cubic CuCr2O4 (copper chromite) [Fd-3m] / PBE / volumetric mass density: 5.30 g/cm^3 / formation energy ΔEcp relative to the most competing phases: 27 meV/atom / atomisation energy per atom: 5.07 eV per atom / D(EF): 0.74 per eV per atom [experiment: CuCr2O4 (tetragonal spinel, I41/amd): density = 5.4 g/cm³]
Na3Mn4O8 [C2/m] / r²SCAN / largest site-resolved magnetic moment: 3.28 Bohr magnetons / saturation magnetic polarisation Js: 0.50 T / energy of the lowest non-ferromagnetic order relative to the ferromagnetic state: -40 meV per magnetic atom
K5Au4O8F [P4/m] / r²SCAN / volume per atom: 15.9 Å³ per atom
triclinic K5Ag3F12 [P-1] / r²SCAN / volumetric mass density: 3.67 g/cm^3 / formation energy ΔEcp relative to the most competing phases: -2 meV/atom / atomisation energy per atom: 3.37 eV per atom / D(EF): 0.19 per eV per atom
orthorhombic KBaCuMn2S4 [Cmme] / r²SCAN / ΔEf: -1.32 eV per atom
tetragonal Gd3Ta4Ge4 [I4/mmm] / r²SCAN / largest site-resolved magnetic moment: 7.28 Bohr magnetons / saturation magnetic polarisation Js: 1.16 T / magnitude of the spin polarization at the Fermi level: 35 % / energy of the lowest non-ferromagnetic order relative to the ferromagnetic state: 11 meV per magnetic atom
monoclinic IrBS3 [C2/c] / r²SCAN / magnetic moment: 0.00 μ_B/atom
tetragonal Li3OsO4 [I4/mmm] / r²SCAN / ΔEf: -1.71 eV per atom
LiAgF4 [C2/c] / HSE06 / theoretical smallest direct band-gap energy Eg,dir: 3.52 eV
CeRe2CuSi2 [Cmcm] / PBE / volume per atom: 16.7 Å³ per atom
tetragonal ordered Mg0.2Hg0.8Te [I-4m2] / HSE06 / ΔEf: -0.43 eV per atom
orthorhombic Li4ZnN2 [Immm], spin-paired calculation / r²SCAN / ΔEf: -0.44 eV per atom
orthorhombic BaCuFeF7 [Imma] / PBE / volumetric mass density: 3.94 g/cm^3 / formation energy ΔEcp relative to the most competing phases: 23 meV/atom / atomisation energy per atom: 4.34 eV per atom / D(EF): 0.40 per eV per atom
CrRuIrO6 [P42nm] / r²SCAN / rigidity modulus: 110 GPa / modulus of elasticity: 290 GPa
CsFeO2 [Ima2] / r2SCAN+U / ΔEf: -1.78 eV per atom
orthorhombic BaFe2Se3 [Amm2] / r²SCAN / largest site-resolved magnetic moment: 3.19 Bohr magnetons / saturation magnetic polarisation Js: 0.00 T / energy of the lowest non-ferromagnetic order relative to the ferromagnetic state: -175 meV per magnetic atom [experiment: BaFe2Se3 (orthorhombic Pnma): ordered moment = 2.8 μB (powder, for Fe, neutron scattering)]